DFT results

Calculations on SnSi₃Ge₄ (P4̄3m, No. 215) with HSEsol yield a calculated energy band gap of 0.78 eV. Calculations on NaLiO2 (P63/mmc) with GGA-PBEsol yield a calculated energy band gap of 2.21 eV. With GW (G₀W₀@PBE), we obtain for InGaN₂ (P6₃mc, No. 186) (P = 8 GPa) a calculated energy band gap of 1.11 eV. Experimentally, In0.5Ga0.5N (alloy, wurtzite, P63mc) has a band gap of 1.75 eV (film, 295 K, optical absorption). Calculations on rock-salt SnP (Fm-3m) (-3% uniaxial strain along [001]) with vdW-DF2 yield a calculated energy band gap of 0.00 eV.